| Crystal | Symmetry | Case | Functional | Remark | Result | measured |
|---|---|---|---|---|---|---|
| elpasolite Cs2LiLaCl6 | - | - | PET-MAD-S 1.6 (machine-learned potential) | - | volume 30.7 Å³/atom | - |
| PbCl2 | Fm-3m, No. 225 | - | RPBE | - | electron effective mass 0.55 m_e | - |
| alpha-CsPbI3 | Pm-3m | at 4 GPa | DFT (PBE) | - | calculated smallest direct gap 0.851 eV | - |
| Pb2V2Te5 | P-3m1, No. 164 | - | DFT-LDA | doubtful: it includes the strain energy of another functional's geometry | formation energy -0.06 eV/atom | - |
| Cu6SnMoS8 | Pm, No. 6 | biaxial ε_∥ = +1%, (001) plane | PET-MAD-S 1.6 (machine-learned potential) | - | volume 19.0 Å³/atom | - |
| Zr2VWSe8 | - | sheet, strained +3.6% along both in-plane axes | DFT (PBEsol) | not the ground state | mean distance to the nearest neighbour 2.574 Å; height between the outermost atoms 3.204 Å; shortest distance from V to its first shell of neighbours 2.542 Å; longest distance from V to its first shell of neighbours 2.558 Å | - |
| NiAs-type NiS | - | initialized in the P63mc phase | MACE-MPA-0 (machine-learned potential) | - | energy relative to the P-3m1 structure 0.00 meV/atom | - |
| cubic perovskite CsCdF3 | - | - | BLYP | - | volume 19.6 Å³/atom | - |
| SrMn2Sb2 | P-3m1, No. 164 | - | DFT (PBEsol) | not the ground state; doubtful | lattice constant a 4.237 Å | a = 4.589, c = 7.753 Å (trigonal CaAl2Si2-type, 300 K, hexagonal setting, powder XRD) |
| Sn4CGe3 | Amm2, No. 38 | - | DFT (PBEsol) | - | volume 25.0 Å³/atom | - |
| Ca4BiAs | I4mm, No. 107 | - | MACE-MPA-0 (machine-learned potential) | - | shear modulus (Hill average) 24.15 GPa; Young's modulus (Hill average) 57.93 GPa; elastic constant C11 57.05 GPa; elastic constant C12 14.84 GPa; elastic constant C13 16.43 GPa; elastic constant C33 84.44 GPa | - |
| Y3SiN4Br | P-43m | +4.5% shear strain between [110] and [001] | DFT (PBE) | doubtful: the result may have an error that comes from the set-up or the analysis | hole mass (harmonic mean over directions) 1.290 m_e | - |